{"compound": "tetragonal lithium metaborate", "space_group": "I-42d", "system": "bands: hse06, direction: fastest, kelvin: 600, field: 100, length: 50", "method": "ensemble Monte Carlo (on r2SCAN's valleys corrected by HSE06)", "electron ⟨v⟩ over the first 50 nm travelled at F = 100 kV/cm and T = 600 K [10⁷ cm/s]": 0.37, "Monte Carlo electron mobility along the field at 600 K [cm2/V·s]": 40}
{"compound": "rhombohedral AsCaCo7Hf5Sb7TaTi", "space_group": "R3m", "system": "temperature: 300", "method": "Boltzmann equation in the hybrid HSE06", "mean relative phonon linewidth at 300 K (HSE06) [%]": 0.6, "coherence fraction κC/κL at 300 K (HSE06, BTE) [%]": 4.04}
{"compound": "rock-salt gallium nitride", "experiment": "GaN (P63mc): volume = 11.52 Å³/atom (diffraction)", "method": "HSE06", "volume [Å^3/atom]": 9.3}
{"compound": "monoclinic nickel metavanadate", "space_group": "C2/m", "method": "HSE06, on the structure from r2SCAN+U", "electronic contribution to the dielectric constant": 4.99}
{"compound": "hexagonal lutetium borate", "space_group": "P6_3/m", "system": "(10-12) slab", "method": "r²SCAN", "surface energy γ [J/m^2]": 1.41}
{"compound": "rhombohedral GeOs3Sc2", "space_group": "R-3m", "system": "(0001) slab", "method": "r²SCAN", "work function [eV]": 3.29}
{"compound": "La2RuOs3", "space_group": "R-3m", "method": "r2SCAN+rVV10", "calculated energy gap [eV]": 0.00}
{"compound": "monoclinic MgO6Os2", "space_group": "C2/m", "method": "r²SCAN", "magnetization M [μ_B/atom]": 0.00}
{"compound": "tetragonal Al3Re4", "space_group": "P4/nmm", "method": "r²SCAN", "formation enthalpy [eV per atom]": -0.33}
{"compound": "trigonal BeSeZr", "space_group": "P-3m1", "method": "PBEsol", "bulk modulus [GPa]": 44}
{"compound": "tetragonal NiO4Pb2", "space_group": "P4_122", "method": "r2SCAN+U", "mass density [g cm⁻³]": 8.73}
{"compound": "hexagonal MoSe4W", "space_group": "P-6m2", "system": "carriers: holes", "method": "a thermal average over PBEsol's bands (fitted to HSE06's, with spin-orbit coupling)", "hole transport effective mass m*σ from HSE06 bands [mₑ]": 0.520}